DFT results

HSE06+D3 run on CH₄N₂S [P4̄2₁m] finished: density = 1.267 g/cm³, mean distance to the nearest neighbour = 1.139 Å, lattice constant c = 5.464 Å, mean distance from the S site to its first shell of neighbours = 1.701 Å
SevenNet-0 (machine-learned potential) run on AgGaSe2 [P42/m] finished: elastic constant C44 = 1.04 GPa, Poisson's ratio (Hill average) = 0.282, longitudinal speed of sound in a polycrystal = 1.623 km/s, transverse speed of sound in a polycrystal = 0.895 km/s, elastic Debye temperature = 90.59 K; vs observed: AgGaSe2 (chalcopyrite, I-42d): Debye temperature = 156 K
SevenNet-l3i5 (machine-learned potential) run on Cu₂MnSnS₄ [Aem2] finished: volume = 20.6 Å³ per atom
PBEsol run on ordered Rb₁.₅KLi₀.₅Bi [R3̄m] (remark: without LO-TO splitting) finished: highest zone-center phonon = 422 cm⁻¹
PET-OMat-S (machine-learned potential) run on Y5ScSb6 [C2/m] finished: lowest optical phonon at the zone centre (negative if imaginary) = 67.37 cm⁻¹
HSE06 run on C₁₂H₂₈NiP₂Se₄ [P2₁/c], at a pressure of 4.5 GPa finished: calculated band gap = 2.95 eV
MEAM (force field) run on Pt₂Al₃ [P3̄m1], uniaxial strain ε = -1.2% along [0001] finished: lowest optical phonon at the zone centre (negative if imaginary) = 142.7 cm⁻¹
PBEsol run on Ti₆CdSn [Pmm2] finished: density of states within about 0.2 eV of the Fermi level = 0.975 states/eV per atom
PET-MAD-S 1.6 (machine-learned potential) run on CaCuAs [I4₁md] (remark: without LO-TO splitting) finished: highest zone-center phonon = 226 cm⁻¹
PBEsol run on LuScGe₂O₇ [C2] finished: formation energy = -2.66 eV per atom
PBEsol run on VO₂(R), uniaxial strain ε = -0.75% along [110] finished: volume = 9.6 Å³ per atom; vs observed: unstrained VO2 (P42/mnm): volume = 9.77 Å³/atom (diffraction)
r2SCAN run on Sr4CoAg3 [R-3m] (remark: not the ground state) finished: magnetic moment = 0.19 μB per atom
r²SCAN+SOC run on ordered NbGa₀.₇₅Al₀.₂₅ [Pmm2] finished: calculated band gap = 0.00 eV
PET-OMat-S (machine-learned potential) run on Cd₂PbSiBi₄ [I4̄2m] finished: shear modulus (Hill average) = 10.10 GPa, Young's modulus (Hill average) = 27.40 GPa, elastic constant C11 = 41.67 GPa, elastic constant C12 = 27.27 GPa, elastic constant C13 = 27.92 GPa, elastic constant C33 = 38.06 GPa
PBEsol run on Ni₆AlTe₂ [I4mm] finished: density of states within about 0.2 eV of the Fermi level = 0.635 states/eV per atom
HISS run on B2 RuAl [Pm3̄m], shear strain of +3% between the [001] and [110] directions finished: calculated band gap = 0.00 eV; vs observed: unstrained RuAl (Pm-3m): band gap = 0 eV (metallic, no gap)